compound & symmetry & system & experimental value & method & result \\
\hline
MoTa₅W₄ & P4/mmm & +3% [110] uniaxial strain & - & r2SCAN & density of states within about 0.2 eV of the Fermi level 0.656 states/eV per atom; energy relative to the unstrained cell 9.127 meV/atom; uniaxial stress, positive in tension 6.043 GPa \\
tetragonal BiBrO & P4/nmm & (001)-plane biaxial strain: -1.5% & BiBrO (layered BiBrO, P4/nmm): refractive index = 2.2 (nanostructure, at 1550 nm, in the basal plane, spectral ellipsometry) & mTASK & onset of strong absorption (10 per μm) 4.960 eV; reflectance at 589 nm 14.89 %; refractive index at 589 nm 2.256; extinction coefficient at 589 nm 0.000; refractive index at 193 nm 3.022; extinction coefficient at 193 nm 1.675 \\